Computed values

Q: What does PBE give for Sn2Sb2Se5 (#8) (-2% strain applied along the [100] axis)?
A: The strain energy per atom is 1.849 meV atom⁻¹ and the σ_uniaxial (tensile > 0) is -0.997 GPa.

Q: What does r²SCAN+rVV10 give for PbSnPAs (R3m) (on the lattice of PbSnPSb)?
A: The theoretical energy band gap is 0.35 eV.

Q: What does r2SCAN give for Cu2MnSn (#63) ((100)-plane biaxial strain: -0.75%)?
A: The cell volume per atom is 14.9 Å³ per atom.
In the lab, unstrained Cu2MnSn (Fm-3m) shows a volume of 14.72 Å³/atom (diffraction).

Task: estimate the PBE result for argutite (germanium dioxide).
Answer: VRH shear modulus G 123.0 GPa, Young's modulus E in the Hill approximation 306.9 GPa, second-order elastic constant C11 258.2 GPa, second-order elastic constant C12 140.6 GPa and second-order elastic constant C13 151.5 GPa
In the lab, it shows a shear modulus of 150.8 GPa (rutile structure, 298 K, isotropic average), a Young's modulus of 378 GPa (tetragonal), a C11 of 337.2 GPa (single crystal, ultrasonics), a C12 of 188.2 GPa (single crystal, ultrasonics) and a C13 of 187.4 GPa (single crystal, ultrasonics).

Task: estimate the r2SCAN result for TaWRu6 (#123).
Answer: a 3.859 Å, c 7.720 Å, crystal density 14.03 g/cc and nearest-neighbor distance averaged over all atoms 2.705 Å

Task: estimate the rSCAN result for zinc telluride ((001)-plane biaxial strain: +0.8%).
Answer: strain energy per atom 0.573 meV atom⁻¹ and mean in-plane stress σ_∥ (positive = tensile) 0.547 GPa

Q: What does PBE give for Ga2InN3 (Immm) (on the lattice of Sc2InN3)?
A: The nearest-neighbor distance averaged over all atoms is 2.203 Å and the average nearest-neighbor distance at the 6-coordinate Ga site is 2.261 Å.

Q: What does r2SCAN give for AuAg2NiIn (#160)?
A: The crystal density is 11.43 g/cc, the nearest-neighbor distance averaged over all atoms is 2.734 Å, the a is 2.983 Å, the c is 33.16 Å and the average nearest-neighbor distance at the 12-coordinate Ni site is 2.809 Å.